DFT results

According to DFT-LDA, WMo4As4P [Cm] (+1.6% biaxial strain in the (001) plane) has a density of states N(E) averaged over approximately E$_{F}$ ± 0.2 eV of 0.462 states/eV per atom, an energy relative to the unstrained structure of 10.71 meV per atom and an average in-plane normal stress (+ tensile, − compressive) of 6.645 GPa. At the DFT (PBEsol) level, cubic NbC shows a density of states N(E) averaged over approximately E$_{F}$ ± 0.2 eV of 0.361 states/eV per atom, an arithmetic mean of the Voigt and Reuss shear moduli of 213.7 GPa, a Hill-averaged Young's modulus of 524.9 GPa, an elastic stiffness coefficient c$_{11}$ of 718.8 GPa, an elastic stiffness coefficient c$_{12}$ of 123.3 GPa and an elastic stiffness coefficient c$_{44}$ of 170.7 GPa. Experimentally, NbC (Fm-3m) has a shear modulus of 198 GPa (room-temperature experiment of Brown et al. 1966), a Young's modulus of 580 GPa, a C11 of 620 GPa (rock salt, single crystal), a C12 of 200 GPa (rock salt, single crystal) and a C44 of 150 GPa (rock salt, single crystal). At the BLYP level, tetragonal ordered Ta$_{0.75}$Nb$_{0.25}$C [I4/mmm, #139] shows a density of states N(E) averaged over approximately E$_{F}$ ± 0.2 eV of 0.324 states/eV per atom. At the r2SCAN meta-GGA level, rock-salt GaAs shows a density of states N(E) averaged over approximately E$_{F}$ ± 0.2 eV of 0.532 states/eV per atom, an average band velocity magnitude at E$_{F}$ of 9.328 10⁵ m/s and a total energy per atom referenced to the wurtzite (B4) structure of 391.6 meV per atom. According to DFT (PBE), orthorhombic FeCo$_{3}$B$_{2}$ (iron cobalt boride) [Fmm2, #42] has a density of states N(E) averaged over approximately E$_{F}$ ± 0.2 eV of 0.990 states/eV per atom, a near-E$_{F}$ spin polarization of -49.62 % and a largest on-site spin moment of 2.149 Bohr magnetons. According to DFT (PBEsol), orthorhombic HfTi$_{3}$CN$_{3}$ [Amm2, #38] (on the lattice of HfZr3CN3) has a density of states N(E) averaged over approximately E$_{F}$ ± 0.2 eV of 0.438 states/eV per atom. According to BLYP, an atomically thin sheet of MoTe$_{2}$ (molybdenum telluride) (-3% biaxial strain in its plane) has a density of states N(E) averaged over approximately E$_{F}$ ± 0.2 eV of 0.210 states/eV per atom, an energy relative to the unstrained structure of 24.01 meV per atom and a mean in-plane stress (σ$_{xx}$ + σ$_{yy}$)/2 (negative in compression) of -3.414 N/m. According to DFT (PBEsol), SrLaCuO4 [I4mm] (-3% biaxial strain in the (001) plane) has a density of states N(E) averaged over approximately E$_{F}$ ± 0.2 eV of 0.327 states/eV per atom, an energy relative to the unstrained structure of 16.47 meV per atom and an average in-plane normal stress (+ tensile, − compressive) of -6.287 GPa.